With r2SCAN+U, we obtain for Ca<sub>2</sub>FeO<sub>4</sub> [C2/m] an enthalpy of formation of -2.48 eV/atom.
Calculations on NaLiGeF<sub>6</sub> [P-31c] with r2SCANh yield an enthalpy of formation of -2.98 eV/atom.
With optB86b-vdW, we obtain for BaBi<sub>2</sub>Sb [P-3m1] an enthalpy of formation of -0.53 eV/atom.
With DFT (r2SCAN), we obtain for Hf4Nb2N5 [R-3m] an enthalpy of formation of -1.61 eV/atom.
Calculations on UHg<sub>2</sub>Zn<sub>2</sub> [I4/mmm] with DFT (PBE) yield an enthalpy of formation of 0.19 eV/atom.
With r2SCAN+rVV10, we obtain for SrIn<sub>2</sub>AsP [P-3m1] an enthalpy of formation of -0.79 eV/atom.
Calculations on LaZn [Pnma] with DFT (r2SCAN) yield an enthalpy of formation of -0.30 eV/atom. In experiments on LaZn (Pm-3m), the formation enthalpy is -59.99 kJ/mol (powder, 298 K, solution calorimetry in liquid tin).
With DFT (PBE), we obtain for GdPd<sub>2</sub>Cd<sub>6</sub> [R-3] an enthalpy of formation of -0.23 eV/atom.
With r2SCAN+U, we obtain for CrV2O6 [P42/mnm] an enthalpy of formation of -2.36 eV/atom.
With r2SCAN+rVV10, we obtain for La<sub>2</sub>Os<sub>2</sub>Be<sub>5</sub>I [P-3m1] an enthalpy of formation of -0.37 eV/atom.
With DFT (r2SCAN), we obtain for SmFeC2 [Amm2] an enthalpy of formation of -0.26 eV/atom.
With r2SCAN+U+rVV10, we obtain for FeRuCl<sub>6</sub> [P312] an enthalpy of formation of -0.90 eV/atom.